First-principles data

Ca3PCl3 perovskite; PET-MAD-S 1.6+D3(BJ) (machine-learned potential); directionally averaged lattice thermal conductivity κ_L at 300 K 4.550 W m-1 K-1; average lattice thermal conductivity of the isotopically pure crystal at 300 K 4.630 W m-1 K-1
cubic VFeSb, at 4 gigapascals; PET-MAD-S 1.6 (machine-learned potential); directionally averaged lattice thermal conductivity κ_L at 300 K 21.55 W m-1 K-1; average lattice thermal conductivity of the isotopically pure crystal at 300 K 21.75 W m-1 K-1 [expt.: VFeSb (F-43m) at ambient pressure: thermal conductivity = 13 W/(m K) (300 K)]